{"compound": "beryllium cadmium zinc telluride (Be2CdZn3Te6)", "space_group": "P3m1", "system": "+1.5% shear deformation between [1-100] and [11-20]", "method": "DD-PBE0+SOC", "computed Eg [eV]": 1.82}
{"compound": "ilmenite-type ZnSnO3", "space_group": "R-3", "method": "HISS", "computed Eg [eV]": 4.42, "measured": "band gap 3.7 eV (powder, optical absorption)"}
{"compound": "Hf-Au-Ga compound Hf4AuGa", "space_group": "I422", "method": "HISS", "computed Eg [eV]": 0.00}
{"compound": "Ru2Cu2Zn3Cd", "space_group": "Fmmm", "system": "+2% biaxial strain in the (001) plane", "method": "vdW-DF3-opt1", "computed Eg [eV]": 0.00}
{"compound": "NaLi2InP2", "space_group": "P-3m1", "method": "DD-RSH-CAM", "computed Eg [eV]": 1.08}
{"compound": "Pt-Al compound PtAl5", "space_group": "P-3m1", "system": "lattice fixed to that of NiAl5", "method": "DFT-HSE06", "computed Eg [eV]": 0.00}
{"compound": "calcium platinum selenide (Ca2PtSe)", "space_group": "P4/mmm", "method": "DFT-HSE06", "computed Eg [eV]": 1.57}
{"compound": "Cs2NaYCl6", "space_group": "Fm-3m", "method": "rSCAN", "computed Eg [eV]": 5.61}
{"compound": "Au-In compound AuIn2", "space_group": "P4/mmm", "system": "lattice fixed to that of PdIn2", "method": "r2SCAN-L", "computed Eg [eV]": 0.00, "measured": "unstrained AuIn2 (Fm-3m): band gap 0 eV (a metal, no gap)"}
{"compound": "Sr-Au-Zn compound SrAu2Zn2", "space_group": "Fmmm", "method": "HSEsol", "computed Eg [eV]": 0.00}
{"compound": "NaLiZnO2", "space_group": "P3m1", "method": "DD-RSH-CAM", "computed Eg [eV]": 5.10}
{"compound": "Pd-Cu compound Pd3Cu", "space_group": "I4/mmm", "method": "r2SCAN+SOC", "computed Eg [eV]": 0.00}
{"compound": "CuCNS", "space_group": "P6_3mc", "method": "DD-r2SCANH", "computed Eg [eV]": 3.82, "measured": "band gap 3.6 eV"}
{"compound": "Pb5Se4Te", "space_group": "C2/m", "system": "+0.75% uniaxial strain along [001]", "method": "vdW-DF3-opt1", "computed Eg [eV]": 0.39}
{"compound": "L12 VCo3", "method": "HSEsol", "computed Eg [eV]": 0.00}
{"compound": "zinc silicide (Zn4Si)", "space_group": "I4/m", "method": "HISS", "computed Eg [eV]": 0.00}